Computed values

According to DFT-r2SCAN, rosiaite-type PbSb$_{2}$O$_{6}$ (+0.8% biaxial strain in the (10-10) plane) has a mean atomic volume of 14.9 Å3/atom. Experiment gives unstrained PbSb2O6 (P-31m) a volume of 14.54 Å³/atom (diffraction).
At the DFT-PBE level, SrTiO$_{3}$ (Pm$\bar{3}$m, no. 221) (on the lattice of SrZrO3) (remark: doubtful) shows a m$_{e}$* of 0.69 m_e. Experiment gives unstrained SrTiO3 (I4/mcm) an electron mass of 1.5 m_e (single crystal, quantum oscillations).